DFT results

We ran r²SCAN+rVV10 on orthorhombic ordered MgTe₀.₂₅Se₀.₅S₀.₂₅ (Pmm2) and found that its compression modulus is 49 GPa.
We ran r²SCAN+rVV10 on monoclinic Mg₂Cd₅Sb₂Te₄ (C2/c) and found that its volume per atom is 32.4 Å³ per atom.
When Cl(S) in orthorhombic ordered Mg₀.₅Cd₀.₅S (Pna2₁) is calculated with the study of a defect in HSE06 (with r²SCAN+rVV10's lattice and size correction), the Cl donor level below the conduction band minimum (HSE06) is 0.11 eV, the acceptor transition level of the defect above the valence band maximum (HSE06) is 3.26 eV and the HSE06 trap depth of the deepest defect level, relative to the nearest band edge is 0.11 eV.
When orthorhombic Y₃Ir (Pnma) (elements: metals) is calculated with DFT-r2SCAN, the minimum site-exchange energy of two unlike atoms is 4.41 eV.
When tetragonal lithium aluminum ditelluride (LiAlTe₂) (P4̄m2) is calculated with r²SCAN+rVV10, the calculated minimum direct band gap is 2.04 eV.
We ran DFT-r2SCAN on tetragonal LiCuBeSnS₄(101) (I4̄) (remark: may be polar) and found that its surface formation energy is 0.57 J/m^2.
When monoclinic Cu₂SiTe₃ (Cc) is calculated with DFT-HSE06, the calculated band gap is 0.87 eV.
We ran DFT-HSE06 on rhombohedral trizinc dinitride (Zn₃N₂) (R3̄m) and found that its calculated minimum direct band gap is 0.28 eV. As measured, Zn3N2 (cubic anti-bixbyite, Ia-3) has a band gap of 1.2 eV (film, optical transmittance and reflectance).